[DFT-r2SCAN] MoW3 (Pm-3n, cubic): density of states within about 0.2 eV of the Fermi level = 0.313 states/eV per atom, shear modulus (Hill average) = 138.2 GPa, Young's modulus (Hill average) = 360.2 GPa, elastic constant C11 = 610.1 GPa, elastic constant C12 = 153.5 GPa, elastic constant C44 = 97.51 GPa
[DFT (LDA)] 3R-molybdenum(IV) sulfide (R3m, rhombohedral), under an applied pressure of 4 GPa: volume = 15.9 Å³ per atom [lab value: MoS2 (R3m) at ambient pressure: volume 17.68 Å³/atom (diffraction)]